Formula & Symmetry & lab value & Method & Bulk modulus B [GPa] \\
\hline
titanium (Ti) & Fm-3m & Ti (P63/mmc): bulk modulus 108 GPa (polycrystal, annealed, commercial purity) & PBEsol & 117 \\
BeSc3PS4 & P-43m & - & PBE & 81 \\
ordered Si$_{0.5}$Ge$_{0.5}$ & P-6m2 & - & optB88-vdW & 72 \\
HfMnP & P4/nmm & - & PET-OMat-S (machine-learned potential) & 194 \\
MgZnSc$_4$O$_8$ & F-43m & - & MACE-MPA-0 (machine-learned potential) & 149 \\
wurtzite aluminum phosphide & P6$_3$mc & AlP (F-43m): bulk modulus 95 GPa & GFN1-xTB (tight binding) & 69 \\
KCdCl3 & Pm-3m & - & r2SCAN+rVV10 & 39 \\
beta′-AuZn & - & bulk modulus 138.4 GPa (single crystal, from measured elastic constants) & RPBE & 102 \\